Compound & Symmetry & Case & experimental value & Theory & Remark & B0 [GPa] \\
\hline
MgGa2SnN4 & Pmm2 & - & - & DFT (PBEsol) & - & 151 \\
Y2Sb2Te3 & R-3m, #166 & - & - & rVV10 & - & 23 \\
MgLaNi2P2 & P-3m1, #164 & - & - & DFT (r2SCAN) & - & 114 \\
TiMnIrRu & P42/mmc, #131 & - & - & PET-OMat-S (machine-learned potential) & - & 212 \\
Rb2TiClBr5 & I4mm, #107 & - & - & PET-OMAD-S (machine-learned potential) & - & 14 \\
Mg2Mn2S3Se & R-3m & - & - & PET-OMat-S (machine-learned potential) & not the ground state & 66 \\
LaSH & P-6m2, #187 & - & - & DFT (LDA) & - & 92 \\
Ta7Ir & Im-3m, #229 & - & - & HSE12s & - & 229 \\
Mn2FePtNi2 & P3m1, #156 & - & - & PET-OMat-S (machine-learned potential) & - & 134 \\
Fe5CoMn6 & Immm, #71 & - & - & PET-OMat-S (machine-learned potential) & - & 144 \\
tantalum monoboride & Pnma, #62 & - & TaB (Cmcm): bulk modulus 302 GPa (compression measurement) & DFT (PBEsol) & - & 303 \\
CoPdS2 & P-6m2, #187 & - & - & hybrid DFT (HSE06) & - & 122 \\
Nb2Ru3Mo4 & P-3m1, #164 & - & - & MACE-MPA-0 (machine-learned potential) & - & 265 \\
ScRu2BP & Cmcm, #63 & - & - & MACE-MPA-0 (machine-learned potential) & - & 180 \\
TaAg5 & C2/m, #12 & - & - & PET-OMat-S (machine-learned potential) & - & 108 \\
CrGa & P4/nmm & - & - & MACE-MPA-0 (machine-learned potential) & - & 95 \\
InAl2Ga2Sb5 & Cm, #8 & Cm site ordering & - & PET-OMat-S (machine-learned potential) & - & 43 \\
Mn3FeCo4 & P4/mmm & - & - & PET-OMat-S (machine-learned potential) & - & 162 \\
VAu3 & Pm-3m, #221 & - & - & DFT (r2SCAN) & - & 131 \\
Mg2ZnBN3 & P63/mmc & - & - & DFT (PBEsol) & - & 117 \\
ScAuSn & P-6m2, #187 & - & - & DFT (PBEsol) & - & 103 \\
La2CoCuGe2 & P-6m2, #187 & - & - & PET-OMat-S (machine-learned potential) & - & 78 \\
Ta4Ru5Al & P4/mmm & - & - & PET-OMat-S (machine-learned potential) & - & 233 \\
KTlBr2 & R-3m & - & - & DFT (LDA) & - & 24 \\